YAl₇N₈ (P3m1) by GGA-PBEsol → V/N 11.2 Å³ per atom
β-mercury sulfide by GGA-PBEsol → V/N 25.5 Å³ per atom; vs experiment: volume 25.05 Å³/atom (diffraction)
LaCuCoSn₂ (P4/nmm) by GGA-PBE → V/N 21.1 Å³ per atom
TiGeSi (F222), -3% uniaxial strain along [001] by GGA-PBE → V/N 14.9 Å³ per atom
RhAl₅ (Amm2), ε_[010] = +3%, uniaxial by MACE-MPA-0 (machine-learned potential) → V/N 15.2 Å³ per atom
SnGe₇Se₈ (Cm) by r²SCAN+rVV10 → V/N 24.2 Å³ per atom
β-silicon nitride (P6₃/m), (112̄0) in-plane biaxial strain of +0.75% by GGA-PBEsol → V/N 10.6 Å³ per atom; vs experiment: unstrained Si3N4 (P63/m): volume 10.39 Å³/atom (200 K, diffraction)
hafnium ditelluride (P3̄m1), ε_[11̄00] = -4.5%, uniaxial by r²SCAN+rVV10 → V/N 30.0 Å³ per atom
Ba₂CaTi₃O₉ (P3̄m1) by SevenNet-0 (machine-learned potential) → V/N 12.7 Å³ per atom
GaAlNSb (R3m) by rev-vdW-DF2 → V/N 18.6 Å³ per atom
rock salt lead telluride, (111) in-plane biaxial strain of +1.6% by PET-OMat-S (machine-learned potential) → V/N 35.9 Å³ per atom; vs experiment: unstrained PbTe (Fm-3m): volume 33.61 Å³/atom (298 K, diffraction)
rock salt titanium carbide (Fm3̄m), (001) in-plane biaxial strain of -0.75% by GFN1-xTB (tight binding) → V/N 9.7 Å³ per atom; vs experiment: unstrained TiC (Fm-3m): volume 10.13 Å³/atom (diffraction)